DFT results

Task: estimate the HSE06 result for ScInS2 [R-3m].
Answer: calculated energy band gap 0.82 eV

Q: What does PET-OMAD-S (machine-learned potential) give for V2C [R-3m]?
A: The E_form is -0.51 eV/atom.
Experiment gives V2C (phase not stated) a formation enthalpy of -147.5 kJ/mol (298 K).

Task: estimate the HSE06 result for CaCu2O4 [Pmna].
Answer: calculated min. direct gap 2.583 eV

Task: estimate the EAM (force field) result for Ti3Ni2Ag3 [P-62m].
Answer: stiffness matrix element C44 43.11 GPa, Poisson's ratio (Voigt–Reuss–Hill average) 0.349, longitudinal sound speed in the polycrystalline material 4.677 km/s, polycrystalline shear wave velocity 2.250 km/s and Debye characteristic temperature from elastic data 296.9 K

Q: What does GGA-PBEsol give for SrZrGe2O7 [C2]?
A: The electron band mass is 0.47 m_0.

Q: What does rVV10 give for Nb4Se3S5 [Cm]?
A: The E_form is -1.01 eV/atom.

Task: estimate the r2SCAN+D3(BJ) result for Na2MgZrSe4 [P2/m].
Answer: calculated min. direct gap 1.034 eV

Task: estimate the LAK result for YRu6P4 [P-6m2].
Answer: atomic volume 14.4 Å³ per atom

Task: estimate the OFR2 result for TaVN [P-3m1].
Answer: atomic volume 11.9 Å³ per atom

Task: estimate the SevenNet-0 (machine-learned potential) result for Ca4Au4BiSb3 [P-43m].
Answer: Hill shear modulus 14.23 GPa, aggregate Young's modulus Y (VRH) 39.13 GPa, stiffness matrix element C11 69.18 GPa, stiffness matrix element C12 43.70 GPa, stiffness matrix element C44 15.32 GPa and Poisson's ratio (Voigt–Reuss–Hill average) 0.375

Q: What does LDA give for CaGe3S4 [Pm]?
A: The directionally averaged hole effective mass (harmonic mean) is 0.111 m_0.

Q: What does rev-vdW-DF2 give for TaB2F8 [C2/m]?
A: The E_form is -2.28 eV/atom.

Task: estimate the LDA result for NbCr2C2 [R-3m].
Answer: DOS near E_F (about ±0.2 eV) 0.866 states/eV per atom

Task: estimate the GGA-PBEsol result for MgMo2Si2 [P4/mbm].
Answer: lowest zone-center optical phonon frequency (negative if imaginary) 149.8 cm^-1

Q: What does HSE06 give for CrSbF6 [R-3] (+1.5% shear, axes [1-100] and [0001]) (remark: doubtful: the k-points may have missed a band edge, or a crossing of bands)?
A: The calculated energy band gap is 4.38 eV.

Task: estimate the PET-MAD-S 1.6 (machine-learned potential) result for ScAuS2 [P3m1] (remark: without LO-TO splitting).
Answer: highest Γ-point phonon frequency 370 cm^-1

Q: What does GGA-PBEsol give for NiInCu2 [I-4m2] (cell parameters taken from NiAgCu2)?
A: The (ρλ)_avg over directions is 7.559 10⁻¹⁶ Ω m², the in-plane ρ_0 × λ (⊥ c) is 8.056 10⁻¹⁶ Ω m² and the (ρλ)_c is 6.729 10⁻¹⁶ Ω m².

Q: What does r2SCAN+D3(BJ)-ATM+SOC give for Nb3AsN [Pm-3m]?
A: The DOS near E_F (about ±0.2 eV) is 0.338 states/eV per atom.

Task: estimate the HSE06 result for Sr3Zn3Bi2AsH3 [R3].
Answer: maximum zone-centre vibrational frequency of the computational cell 1246 cm^-1 and ΔE_mix vs. P3m1 SrZnBiH and P3m1 SrZnAsH 6.067 meV atom⁻¹

Q: What does mBEEF give for TaZrMoS6 [P3m1] (remark: doubtful: it includes the strain energy of another functional's geometry)?
A: The E_form is -1.04 eV/atom.

Task: estimate the r²SCAN result for Pb3S2Se [P-3m1].
Answer: calculated min. direct gap 0.679 eV

Q: What does r2SCAN+D3(BJ) give for Cu2SnGaP4 [I-4]?
A: The DOS near E_F (about ±0.2 eV) is 0.449 states/eV per atom.

Q: What does GGA-PBEsol give for Ba4AsCl5 [Immm] (remark: doubtful)?
A: The directionally averaged hole effective mass (harmonic mean) is 0.749 m_0.

Q: What does GGA-PBEsol give for TiCu2Ga [F-43m]?
A: The DOS near E_F (about ±0.2 eV) is 0.509 states/eV per atom, the Fermi velocity averaged over the Fermi surface is 3.819 10⁵ m/s, the Hill shear modulus is 44.75 GPa, the aggregate Young's modulus Y (VRH) is 121.7 GPa, the stiffness matrix element C11 is 165.2 GPa and the stiffness matrix element C12 is 134.4 GPa.

Q: What does GGA-PBEsol give for LuIrSi3 [I4mm]?
A: The atomic volume is 16.4 Å³ per atom.

Task: estimate the r²SCAN result for beta-zirconium monosilicide (biaxial ε_∥ = +3%, (010) plane).
Answer: a-axis lattice constant 3.883 Å, b-axis lattice constant 9.825 Å, c 3.872 Å, mass density 5.365 g/cc, ⟨d_NN⟩ 2.606 Å and minimum distance from Si to its nearest neighbors 2.474 Å
Measurements on ZrSi (Cmcm) find a = 3.764, b = 9.917, c = 3.748 Å (diffraction, on the paper's own axes). Measurements on unstrained ZrSi (phase not stated) find a density of 5.654 g/cm³ (X-ray).

Q: What does GGA-PBEsol give for Cd2SrWO6 [C2/m]?
A: The electron band mass is 0.60 m_0.

Task: estimate the LDA+SOC result for InAl3P3As [Pmm2].
Answer: calculated min. direct gap 1.401 eV

Task: estimate the GGA-PBEsol result for Ge2BiSbSe5 [Cm].
Answer: lowest zone-center optical phonon frequency (negative if imaginary) -45.10 cm^-1

Task: estimate the r²SCAN result for titanium aluminide (TiAl) [Pnma].
Answer: E_form -0.43 eV/atom
Experiment gives TiAl (P4/mmm) a formation enthalpy of -75 kJ/mol.

Q: What does PET-MAD-S 1.6 (machine-learned potential) give for SrMgAg2In2 [P-3m1] (+3% shear, axes [1-100] and [0001])?
A: The lowest zone-center optical phonon frequency (negative if imaginary) is 44.48 cm^-1.

Q: What does AM05 give for AuAlS2 [R-3m]?
A: The directionally averaged hole effective mass (harmonic mean) is 0.613 m_0.